According to optB86b-vdW, vanadium (Im$\bar{3}$m, cubic) has an isotropic modulus of rigidity of 28.5 GPa, an E (polycrystalline average) of 81.5 GPa, a Poisson's ratio of a randomly oriented polycrystal of 0.429, an elastic stiffness c11 of 276 GPa, an elastic stiffness c12 of 148 GPa and an elastic stiffness c13 of 148 GPa. Experimentally, it has a shear modulus of 46.7 GPa (A2), a Young's modulus of 127.6 GPa (isotropic mean value), a Poisson's ratio of 0.36 (293 K), a C11 of 230 GPa (single crystal, 298 K) and a C12 of 119 GPa (bcc). At the r²SCAN+D4 level, rock-salt TiN (Fm-3m) shows a compression modulus of 301 GPa. Experiment gives TiN (Fm-3m) a bulk modulus of 325 GPa (cubic). At the rev-vdW-DF2 level, rock-salt silver chloride shows an isotropic modulus of rigidity of 7.99 GPa, an E (polycrystalline average) of 22.8 GPa, a Poisson's ratio of a randomly oriented polycrystal of 0.424, an elastic stiffness c11 of 70.4 GPa, an elastic stiffness c12 of 39.7 GPa and an elastic stiffness c13 of 39.7 GPa. Experimentally, AgCl (Fm-3m) has a shear modulus of 7.1 GPa, a Young's modulus of 20 GPa, a Poisson's ratio of 0.41 (cerargyrite), a C11 of 60.1 GPa (NaCl type, single crystal, 298 K) and a C12 of 36.1 GPa (single crystal). At the r²SCAN+D3 level, GdAgGe (P-62m) shows a longitudinal velocity of sound of 4.30 km s⁻¹, a transverse sound velocity of 2.48 km s⁻¹ and a Debye temperature T$_D$ of 298 K. According to HSE06, thallium chloride (Pm$\bar{3}$m, cubic) has an elastic stiffness c33 of 41.8 GPa, an elastic stiffness c44 of 5.9 GPa and an elastic stiffness c66 of 5.9 GPa. When it is measured, the C44 is 7.69 GPa (cubic, single crystal, 298 K). According to B3LYP, Y5Pb3 (P63/mcm) has a formation energy of -0.73 eV/atom. When it is measured, the formation enthalpy is -519 kJ/mol (give or take 0.037, by direct synthesis calorimetry). According to AFQMC, under hydrostatic pressure, rock-salt lithium chloride (on the r2SCAN structure) (remark: in a supercell of 8 atoms, carried to the infinite crystal by the RPA) has a compression modulus of 38 GPa. When it is measured, the bulk modulus is 29.68 GPa (NaCl structure, ultrasonic). According to PBEsol, La4310 (Cmce, orthorhombic) has a formation energy of -2.44 eV/atom.